{"compound": "In₃AlP₄", "space_group": "P4̄3m", "method": "G0W0 from HSE06", "smallest direct quasiparticle gap from G0W0 on top of HSE06 [eV]": 2.31, "excess of the smallest direct quasiparticle bandgap over the fundamental one in one-shot GW from HSE06 [eV]": 0.00, "experiment": "In3AlP4 (alloy, P63mc): band gap = 2.05 eV (nanostructure, 300 K, cathodoluminescence)"}
{"compound": "α-Zn₂V₂O₇", "space_group": "C2/c", "method": "G0W0 from HSE06", "smallest direct quasiparticle gap from G0W0 on top of HSE06 [eV]": 4.98, "excess of the smallest direct quasiparticle bandgap over the fundamental one in one-shot GW from HSE06 [eV]": 0.12}
{"compound": "brownmillerite-type Sr₂In₂O₅", "method": "G0W0 from HSE06", "smallest direct quasiparticle gap from G0W0 on top of HSE06 [eV]": 3.23, "excess of the smallest direct quasiparticle bandgap over the fundamental one in one-shot GW from HSE06 [eV]": 0.00}
{"compound": "CdAlSbTe", "space_group": "R3m", "method": "G0W0 from HSE06", "smallest direct quasiparticle gap from G0W0 on top of HSE06 [eV]": 2.02, "excess of the smallest direct quasiparticle bandgap over the fundamental one in one-shot GW from HSE06 [eV]": 0.00}
{"compound": "Ca₃AlN₃", "space_group": "P2₁/c", "method": "G0W0 from HSE06", "smallest direct quasiparticle gap from G0W0 on top of HSE06 [eV]": 4.29, "excess of the smallest direct quasiparticle bandgap over the fundamental one in one-shot GW from HSE06 [eV]": 0.13}
{"compound": "Ag₂InGaTe₄", "space_group": "I4̄", "method": "G0W0 from HSE06", "smallest direct quasiparticle gap from G0W0 on top of HSE06 [eV]": 1.32, "excess of the smallest direct quasiparticle bandgap over the fundamental one in one-shot GW from HSE06 [eV]": 0.00, "experiment": "AgGa0.5In0.5Te2 (alloy, I-42d): band gap = 1.12 eV (film, 295 K, optical absorption edge)"}
{"compound": "chalcopyrite CuGaSe₂", "space_group": "I4̄2d", "method": "G0W0 from HSE06", "smallest direct quasiparticle gap from G0W0 on top of HSE06 [eV]": 1.29, "excess of the smallest direct quasiparticle bandgap over the fundamental one in one-shot GW from HSE06 [eV]": 0.00, "experiment": "band gap = 1.68 eV (bulk)"}
{"compound": "MgHgCd₂S₄", "space_group": "I4̄2m", "method": "G0W0 from HSE06", "smallest direct quasiparticle gap from G0W0 on top of HSE06 [eV]": 2.75, "excess of the smallest direct quasiparticle bandgap over the fundamental one in one-shot GW from HSE06 [eV]": 0.00}